Simulation summary

Compound  Symmetry  Case  Theory  Result  experimental value
Ag2SnCl6  R-3  -  PET-MAD-S 1.6 (machine-learned potential)  lowest optical phonon at the zone centre (negative if imaginary) 25.52 cm⁻¹  -
MgTe  R3m  at 1.5 GPa  PET-OMat-S (machine-learned potential)  volume 33 Å³/atom  MgTe (P63mc) at ambient pressure: volume = 32.42 Å³/atom (diffraction)
Mg₂Cd₂SSe₃  P3m1  (112̄0) plane strained biaxially by +2%  LDA  energy relative to the unstrained cell 4.850 meV/atom; mean in-plane stress, positive in tension 1.542 GPa  -
Zn₂STe  P4̄m2  -0.8% uniaxial deformation along [001]  r²SCAN  lattice constant a 4.091 Å; lattice constant c 5.680 Å; density 5.074 g/cm³; mean distance to the nearest neighbour 2.443 Å; shortest distance from S to its first shell of neighbours 2.393 Å; longest distance from S to its first shell of neighbours 2.393 Å  -
Cd₃NCl₂I  Pm  -  HSE06  computed band gap 2.0 eV  -
BaTa₂O₆  P3̄1m  +1.6% (0001) biaxial strain, out-of-plane dimension fixed  DD-r²SCANH  computed band gap 6.8 eV  unstrained BaTa2O6 (orthorhombic): band gap = 4.1 eV
TiSiO₄  C222₁  -  rigid-ion Morse (force field)  shear modulus (Hill average) 34.39 GPa; Young's modulus (Hill average) 93.30 GPa; Poisson's ratio (Hill average) 0.356; longitudinal speed of sound in a polycrystal 8.927 km/s; transverse speed of sound in a polycrystal 4.216 km/s; elastic Debye temperature 520.2 K  -
As₂O₂Se  I4/mmm  -  SevenNet-0 (machine-learned potential)  volume 15 Å³/atom  -